Simulation summary

orthorhombic WMo2Si6 (C222); PBEsol; volume 13.3 Å³/atom
monoclinic Be5ZnO6 (Cm), neutral interstitial O (O_{i}), supercell size: 36 atoms, reference: pure elements; PBEsol (remark: doubtful: it includes the strain energy of another functional's geometry); formation energy 2.48 eV
rhombohedral SrCu4As2 (R-3m), (10-10) face, 3.6-Å-thick slab; r²SCAN; density of states within about 0.2 eV of the Fermi level 0.315 states/eV per atom
Li (Fm-3m), (110) surface, 7.6 Å film; r²SCAN; surface energy 0.53 J/m2
monoclinic In2GaBAl4N8 (Cm); PBEsol; density 4.963 g/cm³; mean distance to the nearest neighbour 1.826 Å; lattice constant a 10.24 Å; lattice constant b 6.299 Å; lattice constant c 7.495 Å; β of the conventional cell 132.8 °
4H-silicon carbide, (10-10) face, 5.3 Å thick hydrogen-passivated film; LDA; ionization energy 5.25 eV
Al4TeSeS2, neutral missing Se atom (v_{Se}) in a sheet, 32 atoms per supercell; r²SCAN (remark: doubtful); electron affinity 4.01 eV
beta-gallium(III) selenide; PBEsol; volume 24.5 Å³/atom; vs lab value: volume = 24.56 Å³/atom (diffraction)
orthorhombic Cd8S7Se (Cmmm); PBE0; calculated widest gap near the Fermi level 1.565 eV; calculated gap between filled and empty levels 1.565 eV
monoclinic TiGeSi (C2/c); PBEsol; lattice constant a 4.872 Å; lattice constant b 8.362 Å; lattice constant c 4.947 Å; density 5.619 g/cm³; mean distance to the nearest neighbour 2.563 Å; β of the conventional cell 119.4 °
GaAl5N6, (10-10) film, about 9 Å thick ({11-20} on the underlying hexagonal axes); HSE06; ionization energy 6.68 eV
tetragonal manganese thiochromite (I41/amd), neutral Cr antisite on the Mn site (Cr_{Mn}), 28 atoms per supercell; SCAN; largest spin moment on one atom 4.143 μB
cadmium telluride, (110) face, 9.4-Å-thick slab; PBE0@PBE; calculated band gap 2.72 eV; vs lab value: bulk CdTe (zincblende, F-43m): band gap = 1.43 eV (298 K)
trigonal AuYS2 (P3m1), (11-20) face, 6.6-Å-thick slab; PBE (remark: doubtful: the cells may differ in a second way, such as a distortion that only some of them made, so their differences needn't come from the stated change); calculated band gap 0.64 eV
orthorhombic sulfur (Cmmm); PBE+D3(BJ); volume 16.4 Å³/atom; vs lab value: S (Fddd): volume = 25.76 Å³/atom (298 K, diffraction)
Ruddlesden–Popper Sr3Ti2O7 (I4/mmm), N-for-O substitution (N_{O}) (site 3 of 3), doped with 7.14% nitrogen; LAK; net spin moment of the cell 1 μB; largest spin moment on one atom 0.560 μB